[DFT (r2SCAN)] Ta₂CN in I4₁/amd: average volume per atom = 11.0 Å³ per atom
[DFT (r2SCAN)] Cd4SSe2Te in P-4m2: average volume per atom = 29.5 Å³ per atom
[MACE-MPA-0 (machine-learned potential)] InHf₄C₃ in P6₃/mmc: average volume per atom = 15.1 Å³ per atom
[hybrid DFT (HSE06)] HgSn₂Pb₂S₅ in Cm: average volume per atom = 26.0 Å³ per atom
[DFT (LDA)] Ti4Si2CN in P-3m1: average volume per atom = 12.1 Å³ per atom
[DFT-PBEsol] PtFe₂ in Fd3̄m, parallel spin alignment: average volume per atom = 12.3 Å³ per atom
[PET-OMat-S (machine-learned potential)] Ag₅NiRh₄ in P3m1: average volume per atom = 15.6 Å³ per atom
[DFT (r2SCAN)] Mo₄Co₂Ta₃ in P3̄m1: average volume per atom = 15.5 Å³ per atom
[DFT-PBEsol] NiAs-type VS in P63/mmc, at 5 GPa: average volume per atom = 12.4 Å³ per atom; vs expt.: VS (P63/mmc) at ambient pressure: volume = 14.21 Å³/atom (diffraction)
[DFT (LDA)] rock-salt ScN, (001) plane strained biaxially by +1%: average volume per atom = 11.0 Å³ per atom; vs expt.: unstrained ScN (Fm-3m): volume = 11.46 Å³/atom (diffraction)
[hybrid DFT (HSE06)] ScPTe in P4/nmm: average volume per atom = 23.0 Å³ per atom
[hybrid DFT (HSE06)] CrRbTe₂O₈ in P3̄: average volume per atom = 17.7 Å³ per atom
[MACE-MPA-0 (machine-learned potential)] In₂Ag₂STe₃ in C2, pressurized to 6 GPa: average volume per atom = 28.0 Å³ per atom
[DFT (r2SCAN)] Hf2Co2Zn in P4/mbm: average volume per atom = 15.3 Å³ per atom
[AM05] Sn₂CuPd₂Au in P3m1: average volume per atom = 16.6 Å³ per atom
[vdW-DF-cx] N in Immm, pressurized to 4.5 GPa: average volume per atom = 14.4 Å³ per atom
[PET-OMat-S (machine-learned potential)] Ag₃Ni₃La₂Sr in P6̄2m: average volume per atom = 22.7 Å³ per atom
[r²SCAN+SOC] V3WTi2C6 in P-3m1: average volume per atom = 9.5 Å³ per atom
[DFT (r2SCAN)] Ru2RhNi2Al5 in R-3m: average volume per atom = 12.7 Å³ per atom
[DFT (r2SCAN)] Ta₅C₃As₂ in R3̄m: average volume per atom = 13.5 Å³ per atom
[DFT-PBEsol] AlInSb₂ in P3m1: average volume per atom = 31.8 Å³ per atom
[DFT (r2SCAN)] Co₂Ru₅ in C2/m, parallel spin alignment (remark: doubtful): average volume per atom = 13.0 Å³ per atom
[DFT (r2SCAN)] BeZn3Se2Te2 in Pmm2: average volume per atom = 24.1 Å³ per atom
[hybrid DFT (HSE06)] Ru₂P₂SeS in P2₁: average volume per atom = 15.3 Å³ per atom